Simulation summary

At the GGA-PBEsol level, Ga₂InAs₂Sb in #119 (+1.2% shear strain between [110] and [001]) (remark: without LO-TO splitting) shows a top optical phonon of 238 cm-1.
According to GGA-PBE, CuSe in #225 has a density of states within about 0.2 eV of the Fermi level of 0.500 states/eV per atom and a mean Fermi velocity of 8.487 10⁵ m/s.
At the TPSS level, SnTiSr₂O₆ in #123 (+3.38% shear strain between [001] and [100]) (remark: doubtful) shows a hole mass (harmonic mean over directions) of 1.119 m_e.
According to DFT-LDA, Ba2ZrSnO6 in Fm-3m has an energy of formation of -3.16 eV/atom.
According to optB88-vdW, L12 Ir₃Nb has a bulk modulus of 314 GPa.
According to LAK, PbCdS₂ in #123 has a density of states within about 0.4 eV of the Fermi level of 0.166 states/eV per atom.
At the PET-OMat-S (machine-learned potential) level, Al₂Zn₂O₅ in #194 shows a volume of 10.6 Å³/atom.
At the GGA-PBE level, NbTaN₂ in #187 shows a density of states within about 0.2 eV of the Fermi level of 0.072 states/eV per atom, a shear modulus (Hill average) of 232.8 GPa, a Young's modulus (Hill average) of 566.1 GPa, an elastic constant C11 of 610.6 GPa, an elastic constant C12 of 203.6 GPa and an elastic constant C13 of 142.2 GPa.
At the GGA-PBE level, AuPtLa₂ in #38 (+3.6% shear strain between [010] and [100]) shows a calculated band gap of 0.00 eV.
At the PBE+D3(BJ) level, Mo₃TaSe₈ in #187 (+1.6% biaxial strain in the (0001) plane, other dimensions held) shows an energy relative to the unstrained cell of 6.492 meV/atom and a mean in-plane stress, positive in tension of 3.320 GPa.
At the r²SCAN+D3(BJ) level, La2ReO5 in P4/n shows an energy of formation of -3.09 eV/atom.
At the GGA-PBE level, cubic GeTiO₃ (at 3 GPa) shows a calculated band gap of 2.04 eV.
At the GGA-PBE level, HgTm in #221 shows a lattice constant a of 3.750 Å, a density of 11.64 g/cm³ and a mean distance to the nearest neighbour of 3.247 Å. Experimentally, it has a = 3.632 Å (diffraction).
At the PET-OMat-S (machine-learned potential) level, Pt4GeSi in P-6m2 shows an energy of formation of -0.35 eV/atom.
At the PET-OMat-S (machine-learned potential) level, MnAs in #194 (started as P63/mmc) shows an energy of formation of -0.25 eV/atom. When it is measured, the formation enthalpy is -57.7 kJ/mol, or -0.299 eV/atom (NiAs type, 298 K).
According to GGA-PBE, SiPdGe in #129 has a lowest optical phonon at the zone centre (negative if imaginary) of -150.9 cm⁻¹.
According to rev-vdW-DF2, KLiTa2O6 in R3 (-1.2% biaxial strain in the (0001) plane) has a calculated smallest direct gap of 2.896 eV.
According to GGA-PBEsol, HgZn2Se3 in Immm has an energy of formation of -0.28 eV/atom.
According to GGA-PBE, Ni₈PI in #81 (on the lattice of Pd8PI) has a net moment of 0.36 μB/atom.
According to GGA-PBEsol, Fe₂Si in #194 (at 1.5 GPa) has a change in volume of -0.680 %.
According to PBE+D3(BJ), GaAuO₂ in #99 has a mean Fermi velocity of 2.212 10⁵ m/s.
According to GGA-PBEsol, Nb₂PbO₆ in #146 (+0.5% biaxial strain in the (0001) plane) has a lattice constant a of 10.52 Å, a lattice constant c of 11.48 Å, a density of 6.639 g/cm³, a mean distance to the nearest neighbour of 1.974 Å, a shortest distance from Pb to its first shell of neighbours of 2.301 Å and a longest distance from Pb to its first shell of neighbours of 2.940 Å. Measurements on unstrained Nb2PbO6 (phase not stated) find a density of 6.6 g/cm³ (298 K).
At the r²SCAN+D3(BJ) level, Pt₄S₃Se₅ in #156 (-2.4% biaxial strain in the (0001) plane) shows a strain normal to the (0001) plane of 5.267 %.
According to r2SCAN meta-GGA, RhNiAl2 in P4/mmm has a volume of 12.5 Å³/atom.
At the PET-MAD-S 1.6+D3(BJ) (machine-learned potential) level, a two-dimensional (2D) nanosheet of InSbSeTe₂ (+6% biaxial strain in its plane) (remark: without LO-TO splitting) shows a top optical phonon of 161 cm-1.
At the GGA-PBE level, rock-salt CaS in Fm-3m (-1% uniaxial strain along [001]) shows a density of 2.582 g/cm³, a mean distance to the nearest neighbour of 2.830 Å, a shortest distance from S to its first shell of neighbours of 2.830 Å, a longest distance from S to its first shell of neighbours of 2.863 Å and a mean transverse strain of 0.164 %. Experimentally, unstrained CaS (Fm-3m) has a density of 2.56 g/cm³ (296.75 K).
According to r2SCAN meta-GGA, Cr₃NiC₄ in #47 has a density of states within about 0.2 eV of the Fermi level of 0.364 states/eV per atom, a spin polarisation near the Fermi level of 42.16 % and a largest spin moment on one atom of 1.811 μB.
At the WC level, SrSe₂ in #140 shows a shear modulus (Hill average) of 25.97 GPa, a Young's modulus (Hill average) of 65.92 GPa, an elastic constant C11 of 75.79 GPa, an elastic constant C12 of 53.36 GPa and an elastic constant C13 of 24.89 GPa.
According to GGA-PBE, HfC in Fm-3m (on the lattice of NbC) has a density of states within about 0.2 eV of the Fermi level of 0.137 states/eV per atom, a shear modulus (Hill average) of 235.7 GPa, a Young's modulus (Hill average) of 585.3 GPa, an elastic constant C11 of 818.6 GPa, an elastic constant C12 of 157.3 GPa and an elastic constant C44 of 187.4 GPa. Experiment gives unstrained HfC (B1 NaCl, Fm-3m) a C11 of 500 GPa (298 K) and a C12 of 114 GPa (298 K). Experiment gives unstrained HfC (Fm-3m) a shear modulus of 186 GPa (average shear modulus) and a C44 of 180 GPa. Experiment gives unstrained HfC (rock salt, Fm-3m) a Young's modulus of 424 GPa.
According to r²SCAN+SOC, Cs₃As in #225 (at 2 GPa) has a Poisson's ratio (Hill average) of 0.364.
At the r2SCAN meta-GGA level, Si₃C in #160 (-3% uniaxial strain along [0001]) (remark: doubtful: differences from other cells or methods may come from unequal k-meshes, smearings or other settings) shows a volume of 14.6 Å³/atom.
At the TPSS level, RhCo in R-3m shows a density of states within about 0.2 eV of the Fermi level of 1.408 states/eV per atom, a mean Fermi velocity of 3.711 10⁵ m/s, a spin polarisation near the Fermi level of -28.54 % and a largest spin moment on one atom of 1.821 μB.